Computed values

monoclinic AgF₄Sc in P2₁/c, (010) surface plane, 10.3 Å film by HSE06 → IP 7.76 eV
rhombohedral MgNi₂O₆Sb in R3 by PBEsol → density of states within about 0.4 eV of the Fermi energy 0.266 states/eV per atom, spin polarization near the Fermi level 54.60 %, maximum local spin moment 1.202 Bohr magnetons
tetragonal Mo₅Ta₃ in I4mm by PBEsol → heat of formation -0.13 eV per atom
HgMgS₂, (010)-oriented film, about 9 Å thick (on the ordered crystal's own axes), with Zn for the outermost Hg by HISS+SOC → theoretical bandgap energy 3.41 eV
hexagonal AlNbNi₂ in P6₃/mmc, Zn_Al defect, 1 in 8 by r2SCAN+SOC → ΔE_sub 0.91 eV
Sr2MgPt4Ga3 in P-4m2, neutral Pt-on-Mg antisite, 40-atom cell by r2SCAN → average outward displacement of the defect's nearest neighbors -0.005 Å, max. displacement of host atoms 0.076 Å
ilmenite-type O₃SnZn by HSE06 → theoretical widest gap in the density of states around E_F 3.421 eV, theoretical gap between the highest occupied and lowest unoccupied levels 3.421 eV [experiment: optical gap = 3.7 eV (at an unstated temperature, by optical absorption)]
cubic CdO₄Rh₂ in Fd3̄m, neutral Rh_Cd defect, 28-atom cell by mTASK → total magnetization of the cell 3 Bohr magnetons, maximum local spin moment 2.196 Bohr magnetons
tetragonal CaLaZn in I4mm, (110) surface plane, 7.6 Å film by r2SCAN → workfunction 2.82 eV
beta-Mn-type Al₂CMo₃, Na_Mo defect, 1 in 12 by LDA → density of states within about 0.4 eV of the Fermi energy 0.541 states/eV per atom
monoclinic Au₇Sb₃ in C2/m by PBEsol → heat of formation 0.02 eV per atom
orthorhombic Bi₂CaO₄ in Fdd2, (010) surface plane, 11.9 Å film by SOGGA (remark: doubtful: it includes the strain energy of another functional's geometry) → surface energy per unit area 0.48 J/m²